{"compound": "orthorhombic Fe1 Ni1 Ta3", "space_group": "Cmme, no. 67", "system": "2 + 2 superlattice", "method": "HSE06 hybrid DFT", "calculated E_g [eV]": 0.00}
{"compound": "A15 Nb₃Sn", "space_group": "Pm3̄n, no. 223", "method": "r2SCAN meta-GGA", "formation energy per atom [eV atom⁻¹]": -0.23, "measured": "NbSn0.3333 (alloy, Pm-3n): formation enthalpy -21.59 kJ/mol (298 K, Knudsen effusion mass spectrometry at high temperature)"}
{"compound": "cubic inverse perovskite Sr₃SiO", "method": "r²SCAN+rVV10", "formation energy per atom [eV atom⁻¹]": -1.52}
{"compound": "tetragonal Co4 Fe1 Pd3", "space_group": "I4/mmm, no. 139", "method": "DFT (PBEsol)", "remark": "doubtful", "net spin moment [Bohr magnetons per atom]": 1.34}
{"compound": "monoclinic Nb2 Se1 Te2", "space_group": "C2/m, no. 12", "method": "r2SCAN meta-GGA", "formation energy per atom [eV atom⁻¹]": -0.69}
{"compound": "cubic Ta3 Zn1", "space_group": "Pm3̄n, no. 223", "method": "r2SCAN meta-GGA", "formation energy per atom [eV atom⁻¹]": 0.08}
{"compound": "monoclinic Cd1 Se2 Te1", "space_group": "C2/m, no. 12", "method": "DFT-LDA", "cell volume per atom [Å³/atom]": 24.7}
{"compound": "trigonal Bi1 In2 Ni1 Pd1", "space_group": "P3m1, no. 156", "method": "HSE06 hybrid DFT", "near-Fermi-level density of states (DOS, window half-width ≈ 0.4 eV) [states/eV per atom]": 0.372}
{"compound": "tetragonal Al1 Nb1 W2", "space_group": "P4/mmm, no. 123", "method": "PET-MAD-S 1.6 (machine-learned potential)", "formation energy per atom [eV atom⁻¹]": 0.05}
{"compound": "monoclinic Co2 Fe1 Ge2 Mn1", "space_group": "P2₁/c, no. 14", "system": "2 + 2 superlattice", "method": "r2SCAN meta-GGA", "average distance from Mn to its 13 nearest neighbors [Å]": 2.744, "average distance from Fe to its 13 nearest neighbors [Å]": 2.727}
{"compound": "tetragonal Au2 Cd1 Sc4 Tl1", "space_group": "P4/mmm, no. 123", "system": "1 + 1 superlattice", "method": "SevenNet-l3i5 (machine-learned potential)", "c44 [GPa]": 25.80, "Poisson's ratio (Voigt–Reuss–Hill average)": 0.376, "isotropic aggregate V_P [km/s]": 3.311, "v_t (polycrystal) [km/s]": 1.474, "Debye temperature from elastic constants [K]": 177.6}
{"compound": "hexagonal Ge1 Ir2 Nb1 Si1 Ti1", "space_group": "P6̄m2, no. 187", "system": "2 + 2 superlattice", "method": "r²SCAN+SOC", "cell volume per atom [Å³/atom]": 14.9}